1. KRbCl2 in P4/mmm, uniaxial strain ε = +1% along [100]: r²SCAN (remark: without LO-TO splitting) ω_max(Γ) 148 cm⁻¹
2. Zn2CdS2Se in Imm2: HSE06@PBE calculated minimum direct band gap 2.211 eV
3. TiSi3C4 in P-4m2, uniaxial strain ε = -1.2% along [001]: MACE-MPA-0 (machine-learned potential) mean atomic volume 11.2 Å³/atom
4. Ta2YLaO8 in C2: HSE06@PBE calculated electronic band gap 5.86 eV
5. TiAl3-type Pd3V: WC (remark: not the ground state) net magnetic moment μ 0.09 Bohr magnetons per atom
6. vacancy-ordered double perovskite PtCs2Cl6, -0.75% biaxial strain parallel to (001): GGA-PBEsol (remark: without LO-TO splitting) ω_max(Γ) 334 cm⁻¹; vs expt.: unstrained PtCs2Cl6 (Fm-3m): highest zone-centre phonon 338.9 cm⁻¹ (low-temperature Raman)
7. Li4Sb3Br3 in Cm: GGA-PBE mean atomic volume 30.5 Å³/atom
8. YAl5N6 in P4/mmm: GGA-PBEsol m_e* 0.14 mₑ
9. Pb2FeMnY2 in P-4m2: GGA-PBEsol mean atomic volume 22.5 Å³/atom
10. MoTaN in P3m1: GGA-PBE E_form -0.46 eV per atom
11. SnSi2 in I4/mmm, -2.25% biaxial strain parallel to (110): AM05 calculated electronic band gap 0.00 eV
12. beta-CuCl: HSE calculated minimum direct band gap 2.407 eV; vs expt.: CuCl (F-43m): band gap 3.31 eV
13. In2SiGeO7 in Cm: GGA-PBE (remark: doubtful: it includes the strain energy of another functional's geometry) E_form -1.92 eV per atom
14. Ga2AlP3 in P3m1, -0.5% biaxial strain in the (11-20) plane: GGA-PBE ΔE vs. the undeformed cell 0.625 meV atom⁻¹, average in-plane stress (tensile positive) -0.869 GPa
15. D022 VNi3 in I4/mmm: r²SCAN mean atomic volume 10.9 Å³/atom; vs expt.: volume 11.14 Å³/atom (diffraction)
16. SnZrSSe3 in P3m1, +2.4% biaxial strain parallel to (0001): rev-vdW-DF2 m_e* 0.44 mₑ